Computed values

## willemite-II silicon nitride (space group I-43d), +2% strain applied along the [001] axis
DFT (PBE) results
strain energy per atom: 2.868 meV/atom
stress along the uniaxial loading direction (positive for tension): 4.843 GPa

## trigonal ordered ZnS0.75Se0.25 (space group P3m1)
CHGNet 0.3.0 (machine-learned potential) results
lowest optical phonon frequency at Γ (imaginary shown as negative): 36.61 cm⁻¹

## tetragonal BaMn2Bi2 (space group I4/mmm)
DFT (r2SCAN) results
calculated smallest valence-to-conduction band gap at the same k-point: 0.491 eV

## orthorhombic ordered Hf0.25Ti0.75O2 (space group Cmmm), +1% (001) biaxial strain, out-of-plane dimension fixed
DFT (PBEsol) results
remark: without LO-TO splitting
highest optical phonon frequency at Γ: 773 cm⁻¹

## tetragonal ordered Zr0.5Ti0.5N (space group P4/mmm)
MACE-MPA-0 (machine-learned potential) results
bulk modulus B_0: 254 GPa

## Pb2MgMoO6 (space group I4/m), -1% biaxial strain in the (001) plane
HSE06@PBE results
calculated E_gap: 2.93 eV

## hexagonal Ru9Pt (space group P-6m2), 4.5 GPa
SevenNet-l3i5 (machine-learned potential) results
mean atomic volume: 14.0 Å^3/atom

## trigonal YScAlN3 (space group P3m1)
DFT (PBE) results
lattice parameter a: 3.209 Å
lattice parameter c: 7.776 Å
density: 4.858 g/cm³
mean nearest-neighbour (NN) spacing: 2.230 Å

## tetragonal Zr3Ag3Sn2 (space group P4mm)
DFT (PBE) results
density of electronic states g(E) within roughly 0.2 eV on either side of the Fermi level: 0.406 states/eV per atom

## hexagonal zinc sulphide
DFT (r2SCAN) results
reciprocal of the direction-averaged inverse hole effective mass: 0.475 m_e
measured: hole mass 1.4 m_e (along c, top)

## zinc blende boron phosphide (space group F-43m)
HSEsol results
calculated E_gap: 1.91 eV
measured: band gap 2.0 eV (300 K)

## tetragonal LaIrSi3 (space group I4mm), -0.75% equibiaxial strain in (110)
DFT (PBEsol) results
density of electronic states g(E) within roughly 0.2 eV on either side of the Fermi level: 0.325 states/eV per atom
strain energy per atom: 1.561 meV/atom
avg. in-plane stress (+ = tension): -1.859 GPa

## tetragonal Sc2MnS4Cl2 (space group I4/mmm)
PW91 results
remark: doubtful: the average over energy may be far from the value at the Fermi level itself, and can even change the other way
spin polarization around the Fermi energy: 89.96 %

## Sr3Al2Sn2 (space group Immm), +4.5% biaxial strain in the (001) plane, other dimensions held
MACE-MPA-0 (machine-learned potential) results
strain energy per atom: 29.91 meV/atom
avg. in-plane stress (+ = tension): 2.913 GPa

## rutile GeO2 (space group P42/mnm)
HSE06+D3(BJ) results
calculated E_gap: 3.54 eV
measured: band gap 4.68 eV (rutile, 10 K, optical absorption)

## hexagonal VSSe (space group P63mc), constrained to the MoSSe lattice
PBE+D3(BJ) results
mean nearest-neighbour (NN) spacing: 2.388 Å
average V-site bond length (6 nearest neighbors): 2.414 Å

## Li2FeOF3 (space group P41)
PBE+U results
lattice parameter a: 5.938 Å
lattice parameter c: 8.539 Å

## orthorhombic ZrHf2MoSi8 (space group C222)
PET-OMAD-S (machine-learned potential) results
mean atomic volume: 15.2 Å^3/atom

## rhombohedral LaGaB2O6 (space group R3)
hybrid DFT (HSE06) results
calculated smallest valence-to-conduction band gap at the same k-point: 5.490 eV

## monoclinic Cr7Cd2Sn6 (space group P2/m)
DFT (PBE) results
mean atomic volume: 20.1 Å^3/atom

## rhombohedral Sb2Se2Te (space group R-3m), +1% equibiaxial strain in (0001)
PBE+D3(BJ) results
lattice parameter a: 4.150 Å
lattice parameter c: 28.27 Å
density: 6.252 g/cm³
mean nearest-neighbour (NN) spacing: 2.889 Å
minimum distance from Te to its nearest neighbors: 3.140 Å
longest Te bond length in the first coordination shell: 3.140 Å
measured: unstrained Sb2Se2Te (tetradymite type, R-3m): a = 4.105 Å

## TaNb4N5 (space group C2/m), at 10 GPa
DFT (r2SCAN) results
mean atomic volume: 10.5 Å^3/atom

## triclinic Mg4SnGeSi2N8 (space group P1), -2% strain applied along the [001] axis
HSE06+D3(BJ) results
calculated E_gap: 4.14 eV

## CdAgPO4 (space group Cmcm)
DFT (PBEsol) results
reciprocal of the direction-averaged inverse hole effective mass: 1.484 m_e